Calculated properties

[PBE] HfTiC (space group R3m): atomic volume = 14.8 Å^3/atom
[PET-MAD-S 1.6 (machine-learned potential)] Heusler LiPd2Ge, -2% [001] uniaxial strain: atomic volume = 13.7 Å^3/atom
[vdW-DF-cx] zinc-blende indium(III) phosphide, biaxially strained by +2% in the (110) plane: atomic volume = 26.3 Å^3/atom [measured: unstrained InP (F-43m): volume = 25.03 Å³/atom (diffraction)]
[rigid-ion Morse (force field)] Ruddlesden-Popper barium orthostannate, at 4.5 GPa: atomic volume = 15.7 Å^3/atom [measured: Ba2SnO4 (I4/mmm) at ambient pressure: volume = 16.17 Å³/atom (diffraction)]
[AM05] sodium indate (space group R-3m), biaxially strained by +2.4% in the (0001) plane: atomic volume = 13.0 Å^3/atom
[PBEsol] TiTaMo2 (space group P4mm): atomic volume = 16.0 Å^3/atom
[PBEsol] AlCu (space group Pmmn): atomic volume = 13.2 Å^3/atom [measured: AlCu (C2/m): volume = 14.03 Å³/atom (diffraction)]
[PET-OMAD-S+D3(BJ) (machine-learned potential)] ZnSiN2 (space group P3m1), at 1.5 GPa: atomic volume = 10.2 Å^3/atom